Computed values

Q: What does GGA-PBEsol give for L21 LuAu2In?
A: The electronic density of states near the Fermi level (within about 0.2 eV) is 0.403 states/eV per atom, the average Fermi velocity is 8.911 10⁵ m/s, the direction-averaged Drude plasma frequency is 6.698 eV and the ⟨ρλ⟩ (orientational average) is 10.86 10⁻¹⁶ Ω m².

Q: What does r²SCAN give for Ti6PdAs2 [P-62m]?
A: The electronic density of states near the Fermi level (within about 0.2 eV) is 0.760 states/eV per atom.

Q: What does HSE12s give for Cr3N [P6322] (-4.5% biaxial strain in the (0001) plane)?
A: The electronic density of states near the Fermi level (within about 0.2 eV) is 0.572 states/eV per atom, the strain energy is 69.89 meV per atom and the average in-plane normal stress (+ tensile, − compressive) is -27.50 GPa.

Q: What does GGA-PBEsol give for Nb2AuB2 [Cmmm]?
A: The electronic density of states near the Fermi level (within about 0.2 eV) is 0.377 states/eV per atom, the Voigt–Reuss–Hill shear modulus is 128.0 GPa, the modulus of elasticity (Hill average) is 324.5 GPa, the direction-averaged Drude plasma frequency is 4.329 eV, the ⟨ρλ⟩ (orientational average) is 14.32 10⁻¹⁶ Ω m² and the Poisson's ratio (Hill) is 0.268.

Task: estimate the optB88-vdW result for chromium monocarbide (CrC) [Fm-3m] (-1.6% (110) biaxial strain).
Answer: electronic density of states near the Fermi level (within about 0.2 eV) 0.967 states/eV per atom, average Fermi velocity 2.581 10⁵ m/s, spin polarization near E_F 51.60 % and maximum local spin moment 1.437 Bohr magnetons

Q: What does LDA (VWN) give for Sc2GaSi2 [P4/mbm]?
A: The electronic density of states near the Fermi level (within about 0.2 eV) is 0.359 states/eV per atom.

Q: What does v2-sregTM give for RuNiAgAl2 [I4mm] (+2.25% (001) biaxial strain)?
A: The electronic density of states near the Fermi level (within about 0.2 eV) is 0.405 states/eV per atom.

Q: What does HSE give for TaMoAuPt [Pmmm] (same cell size and shape as TaMoRhPt)?
A: The electronic density of states near the Fermi level (within about 0.2 eV) is 0.743 states/eV per atom and the average Fermi velocity is 4.104 10⁵ m/s.

Q: What does r²SCAN give for ordered W0.25Mo0.75Ru [P-6m2]?
A: The electronic density of states near the Fermi level (within about 0.2 eV) is 0.829 states/eV per atom.

Q: What does GGA-PBEsol give for Heusler TiCo2Al (+1% [110] uniaxial strain)?
A: The electronic density of states near the Fermi level (within about 0.2 eV) is 0.490 states/eV per atom, the average Fermi velocity is 2.987 10⁵ m/s, the spin polarization near E_F is 58.24 %, the maximum local spin moment is 0.577 Bohr magnetons, the strain energy is 0.998 meV per atom and the longitudinal stress in uniaxial tension (+) or compression (−) is 2.735 GPa.
When unstrained TiCo2Al (Fm-3m) is measured, the ordered moment is 0.35 μB (for Co).

Task: estimate the HISS+SOC result for Pt3Pb [Pm-3m] (same cell size and shape as Pt3Al).
Answer: electronic density of states near the Fermi level (within about 0.2 eV) 0.234 states/eV per atom and average Fermi velocity 3.528 10⁵ m/s

Task: estimate the TM result for indium monotelluride (InTe) [Fm-3m] (+2.4% equibiaxial strain in (111), other strain components zero).
Answer: electronic density of states near the Fermi level (within about 0.2 eV) 0.506 states/eV per atom, average Fermi velocity 9.078 10⁵ m/s, strain energy 10.09 meV per atom and average in-plane normal stress (+ tensile, − compressive) 2.182 GPa

Task: estimate the PBEsol+SOC result for IrPtAl2 [Fm-3m].
Answer: electronic density of states near the Fermi level (within about 0.2 eV) 0.620 states/eV per atom

Task: estimate the optB88-vdW result for Hf3Zn2In [P4/mmm] (+1% [001] uniaxial strain).
Answer: electronic density of states near the Fermi level (within about 0.2 eV) 0.766 states/eV per atom

Task: estimate the TPSS result for MnNi2Al [Fm-3m].
Answer: electronic density of states near the Fermi level (within about 0.2 eV) 0.665 states/eV per atom, average Fermi velocity 4.342 10⁵ m/s, spin polarization near E_F -36.36 % and maximum local spin moment 3.393 Bohr magnetons

Q: What does HSE give for TlInS [Cmcm] (-1.6% (001) biaxial strain)?
A: The electronic density of states near the Fermi level (within about 0.2 eV) is 0.128 states/eV per atom, the strain energy is 3.393 meV per atom and the average in-plane normal stress (+ tensile, − compressive) is -1.186 GPa.

Task: estimate the HSE result for Ti2NbV2Fe [C2/m] (remark: doubtful: the average over energy may be far from the value at the Fermi level itself, and can even change the other way).
Answer: electronic density of states near the Fermi level (within about 0.2 eV) 0.460 states/eV per atom

Task: estimate the HSE result for YNiBi [P63/mmc] (remark: doubtful: the k-mesh, or the interpolation on it, may be too coarse).
Answer: electronic density of states near the Fermi level (within about 0.2 eV) 0.350 states/eV per atom

Task: estimate the r²SCAN result for hexagonal zirconium monoxide (-0.8% [1-100] uniaxial strain).
Answer: electronic density of states near the Fermi level (within about 0.2 eV) 0.027 states/eV per atom, strain energy 0.769 meV per atom and longitudinal stress in uniaxial tension (+) or compression (−) -2.404 GPa

Task: estimate the optB88-vdW result for Ti2InN [R3m].
Answer: electronic density of states near the Fermi level (within about 0.2 eV) 0.603 states/eV per atom and average Fermi velocity 2.484 10⁵ m/s

Task: estimate the vdW-DF-cx result for VRu2Zn [P4/mmm] (-1.5% strain along the [110] axis, no transverse cell relaxation).
Answer: electronic density of states near the Fermi level (within about 0.2 eV) 0.667 states/eV per atom, average Fermi velocity 3.592 10⁵ m/s, strain energy 4.099 meV per atom and longitudinal stress in uniaxial tension (+) or compression (−) -6.484 GPa

Q: What does r²SCAN give for VAl [Cmmm]?
A: The electronic density of states near the Fermi level (within about 0.2 eV) is 0.545 states/eV per atom and the average Fermi velocity is 3.950 10⁵ m/s.

Task: estimate the r²SCAN result for AuZn2Al [I-4m2].
Answer: electronic density of states near the Fermi level (within about 0.2 eV) 0.343 states/eV per atom, average Fermi velocity 10.39 10⁵ m/s, direction-averaged Drude plasma frequency 9.108 eV, in-plane Drude plasma frequency 9.042 eV, free-carrier plasma energy in the c direction 9.239 eV and ⟨ρλ⟩ (orientational average) 7.350 10⁻¹⁶ Ω m²

Q: What does HISS give for Fe5Ni [P4/mmm] (remark: not the ground state)?
A: The electronic density of states near the Fermi level (within about 0.2 eV) is 0.333 states/eV per atom, the spin polarization near E_F is -34.43 % and the maximum local spin moment is 3.230 Bohr magnetons.

Task: estimate the HSE12s+SOC result for Ti4In3 [P6/mmm].
Answer: electronic density of states near the Fermi level (within about 0.2 eV) 0.368 states/eV per atom

Q: What does r2SCAN+D3(BJ) give for 1T-PdSe2 [P-3m1] (at 2 GPa)?
A: The electronic density of states near the Fermi level (within about 0.2 eV) is 0.382 states/eV per atom and the average Fermi velocity is 5.711 10⁵ m/s.

Task: estimate the LAK result for SnNbS3Se [P3m1].
Answer: electronic density of states near the Fermi level (within about 0.2 eV) 0.400 states/eV per atom

Task: estimate the r2SCAN+SOC result for TaAgPtPd [I-4m2].
Answer: electronic density of states near the Fermi level (within about 0.2 eV) 0.817 states/eV per atom and average Fermi velocity 2.642 10⁵ m/s

Task: estimate the DFT-LDA result for MgTaAu2 [Pmmm].
Answer: electronic density of states near the Fermi level (within about 0.2 eV) 0.563 states/eV per atom and average Fermi velocity 6.657 10⁵ m/s

Task: estimate the PBEsol+SOC result for HfZrCN [R3m].
Answer: electronic density of states near the Fermi level (within about 0.2 eV) 0.248 states/eV per atom and average Fermi velocity 8.333 10⁵ m/s

Q: What does GGA-PBEsol give for CaLaInSn [F-43m]?
A: The electronic density of states near the Fermi level (within about 0.2 eV) is 0.616 states/eV per atom, the average Fermi velocity is 5.913 10⁵ m/s, the Voigt–Reuss–Hill shear modulus is 19.35 GPa, the modulus of elasticity (Hill average) is 51.10 GPa, the C11 is 56.23 GPa and the C12 is 43.04 GPa.

Q: What does r²SCAN give for LiNiP [P4/nmm] (same cell size and shape as RhNiP)?
A: The electronic density of states near the Fermi level (within about 0.2 eV) is 0.648 states/eV per atom, the direction-averaged Drude plasma frequency is 5.378 eV, the in-plane Drude plasma frequency is 5.630 eV, the free-carrier plasma energy in the c direction is 4.837 eV, the ⟨ρλ⟩ (orientational average) is 8.067 10⁻¹⁶ Ω m² and the bulk resistivity × MFP, basal plane is 7.049 10⁻¹⁶ Ω m².